Calculated properties

crystal & space group & system & method & cell volume per atom [Å^3/atom] & measured \\
\hline
ordered Cd$_{0.5}$Hg$_{0.5}$Se & R3m & - & Stillinger-Weber (force field) & 27.9 & - \\
CuFePt$_2$F$_{12}$ & P$\bar{1}$ & - & MACE-MPA-0 (machine-learned potential) & 13.8 & - \\
ordered Ga$_{0.8}$Al$_{0.2}$P & Imm2 & -0.5% equibiaxial strain in (010) & DFT-PBE & 20.7 & - \\
Pb3C2Ge & Cm & - & PET-OMat-S (machine-learned potential) & 23.3 & - \\
Lu$_2$YAlO$_6$ & I4/m & - & DFT-PBEsol & 11.8 & - \\
ordered LiTa$_{0.5}$Nb$_{0.5}$O$_3$ & R3 & -0.75% equibiaxial strain in (11$\bar{2}$0) & DFT-PBEsol & 10.4 & - \\
ordered SrHf$_{0.5}$Zr$_{0.5}$O$_3$ & I4/m & - & DFT (LDA) & 13.3 & - \\
Na$_6$CdI$_8$ & Fm$\bar{3}$m & - & PET-OMAD-S (machine-learned potential) & 34.8 & - \\
InPN$_2$ & P3m1 & - & SevenNet-0 (machine-learned potential) & 14.8 & - \\
Ba$_2$ZrSnO$_6$ & I4/m & - & DFT-PBEsol & 14.3 & - \\
ordered Sc$_{0.5}$Al$_{0.5}$N & P3m1 & - & DFT-r2SCAN & 12.4 & - \\
PtIrGe$_2$ & Pmc2$_1$ & - & TPSS & 16.0 & - \\
Ba$_3$BPO$_3$ & P6$_3$/mmc & +1% equibiaxial strain in (0001) & PET-MAD-S 1.6+D3(BJ) (machine-learned potential) & 22.2 & unstrained Ba3BPO3 (P63/mmc): volume = 22.13 Å³/atom (diffraction) \\
PbBiInTe$_4$ & I$\bar{4}$m2 & - & GFN1-xTB (tight binding) & 30.7 & - \\
RuCo2NiSi8 & Cmmm & - & DFT-PBEsol & 13.2 & - \\
InSnTe2 & P4/mmm & - & TPSS & 31.5 & - \\
Ta & Im-3m & - & DFT-PBE & 18.2 & volume = 18.01 Å³/atom (diffraction) \\
PdAg & P$\bar{6}$m2 & - & PET-OMat-S (machine-learned potential) & 16.4 & - \\
HfZr3Au6In6 & I-42m & -0.8% biaxial strain in the (001) plane & DFT-r2SCAN & 19.9 & - \\
Hf$_3$SSe$_5$ & R3 & -1% equibiaxial strain in (0001) & rev-vdW-DF2 & 24.0 & - \\
ZrSSe & C2/m & - & PBE+D3(BJ) & 23.2 & - \\
Sr$_2$PbHfO$_6$ & Fm$\bar{3}$m & - & MACE-MPA-0 (machine-learned potential) & 14.9 & - \\
CaGa5 & F-43m & at 0.5 GPa & DFT-PBE & 20.5 & - \\
La$_2$Zr$_2$O$_7$ & Fd$\bar{3}$m & uniaxially strained by +3% along [001] & DFT-PBE & 14.8 & unstrained La2Zr2O7 (Fd-3m): volume = 14.26 Å³/atom (diffraction) \\